Calculated properties

* InGaPAs [P3m1]: PBE a-axis lattice constant 4.120 Å, unit cell dimension c 13.68 Å, theoretical density 4.796 g/cm^3, average nearest-neighbor distance 2.508 Å
* trigonal potassium aluminum molybdate (KAlMo₂O₈) [#164]: PBEsol a-axis lattice constant 5.559 Å, unit cell dimension c 7.043 Å, theoretical density 3.400 g/cm^3, average nearest-neighbor distance 1.859 Å, minimum distance from Mo to its nearest neighbors 1.727 Å, longest center-to-vertex distance in the Mo coordination polyhedron 1.779 Å [lab value: a = 5.545, c = 7.07 Å, density 3.42 g/cm³ (directly measured density)]